| Compound | Symmetry | Case | observed | Theory | Calculated widest gap in the density of states around EF [eV] | Calculated occupied-unoccupied gap [eV] |
|---|---|---|---|---|---|---|
| GaS | R3̄m | Al(Ga), 12.5% Al doping | GaS (3-layer polytype, R-3m): band gap = 2.55 eV (film, room-temperature photoluminescence) | DSH | 2.923 | 2.923 |
| LuCd₈S₉ | Cm | near configuration | - | hybrid DFT (HSE06) | 2.176 | 0.000 |
| ZnTe | P6₄22 | Ta(Zn), 1 in every 12 substituted | undoped ZnTe (F-43m): band gap = 2.3 eV (bulk) | GW (G0W0 from r2SCAN) | 0.241 | 0.241 |
| CaPbTi₂O₆ | Amm2 | - | - | HISS | 4.164 | 4.164 |